Computed values

1. As1 K1 Sn1 in P6_3mc, No. 186: r2SCAN+rVV10 mean atomic volume 31.0 Å^3/atom [expt.: volume 31.21 Å³/atom (diffraction)]
2. B2 Nb1 W3 in Fmm2, No. 42: r²SCAN mean atomic volume 12.6 Å^3/atom
3. Ag1 Sn1 Y1 in P-62m, No. 189: GGA-PBE magnetic moment 0.00 μB/atom
4. CsKCdO2 in Pnma: r²SCAN high-frequency dielectric constant ε_∞ (r2SCAN) 3.75
5. B2 Li8 O7 in P-1, No. 2: HSE theoretical smallest valence-to-conduction band separation at the same k-point 6.42 eV
6. Chevrel-phase Mo3Se4, non-spin-polarized: r²SCAN shear modulus G 21 GPa, modulus of elasticity 51 GPa
7. rubidium metavanadate in Pbcm, No. 57: r2SCAN+rVV10 shear modulus G 15.8 GPa, modulus of elasticity 41.1 GPa
8. sulphur trioxide in Cc, No. 9: r2SCAN+rVV10 mean atomic volume 12.7 Å^3/atom [expt.: SO3 (Pna21): volume 14.34 Å³/atom (diffraction)]
9. Co3 Ni2 Rh1 in P-62m, No. 189, double counting: fixed, kelvin: 600: PBEsol+DMFT at 600 K with a fixed double counting, paramagnetic gap in the paramagnetic DMFT spectral function 0.0 eV, DMFT mass enhancement 1/Z 2.2, DMFT electronic specific heat coefficient per formula unit 110.4 mJ/(mol K²), maximum single-axis long-lived local moment of the paramagnetic phase from DMFT 1.0 μB, largest instantaneous local magnetic moment along one axis from DMFT 1.68 μB
10. C5H2NBrCl4 in P1, No. 1: r2SCAN+D4 density ρ 2.07 g/cm^3, formation energy with respect to competing phases 223 meV/atom
11. Fe8ZnC in C2/m: r²SCAN largest atomic magnetic moment 2.74 μB, net magnetization 2.04 T, unsigned degree of spin polarisation at E_F 25 %, energy gain of the FM state over the most stable alternative spin configuration 79 meV per magnetic atom
12. lithium calcium silicate in I-42m, No. 121, gap: HSE06: the Bethe-Salpeter equation (on r2SCAN's bands) S_1 exciton binding energy (BSE) 1.106 eV, E(first bright exciton) − E(S_1) 119 meV, first bright exciton's total oscillator strength 1.07 per nm³, lowest bright exciton oscillator strength for optimally polarised light 1.6 per nm³, energy of the lowest singlet exciton relative to the lowest triplet 252.2 meV
13. chromous chloride in I4/mcm, No. 140: r2SCAN+U+rVV10 theoretical VBM–CBM gap 2.29 eV
14. As1 Au1 Rb2 in Cmcm, No. 63: r²SCAN mean atomic volume 33.0 Å^3/atom
15. Cr1 P1 Se3 in C2/m, No. 12: r²SCAN largest atomic magnetic moment 3.53 μB, net magnetization 0.00 T, unsigned degree of spin polarisation at E_F 0.0 %, energy gain of the FM state over the most stable alternative spin configuration -20 meV per magnetic atom
16. F5 N1 V1 W1 in P4cc, No. 103: r2SCAN+rVV10 largest atomic magnetic moment 1.89 μB, net magnetization 0.21 T, unsigned degree of spin polarisation at E_F 16 %, energy gain of the FM state over the most stable alternative spin configuration 12 meV per magnetic atom
17. B2 Be1 P4 Si1 in I-4, No. 82: GGA-PBE density ρ 2.69 g/cm^3, formation energy with respect to competing phases 76 meV/atom, cohesive energy 4.67 eV/atom
18. Cl4 Cr1 Mn1 in Fdd2, No. 43: a test of r2SCAN+U's magnetic order (no splitting calculated) average altermagnetic spin splitting (HSE06) 0.000 eV
19. Be1 N2 Ti1 in I-42d, No. 122: r2SCANh theoretical smallest valence-to-conduction band separation at the same k-point 3.23 eV, density ρ 3.59 g/cm^3
20. Ag1 Bi2 Na1 S4 in Imma, No. 74: HSE theoretical VBM–CBM gap 1.44 eV
21. SrEuCl2F2 in P4/nmm: r²SCAN mean atomic volume 19.6 Å^3/atom
22. B2 O6 Zn1 Zr1 in R-3, No. 148: HSE magnetic moment 0.00 μB/atom
23. F6 Rh1 Sr1 in R-3m, No. 166: r²SCAN mean atomic volume 13.1 Å^3/atom
24. Ce1 P1 Pt5 in P4/mmm, No. 123: r²SCAN magnetic moment 0.04 μB/atom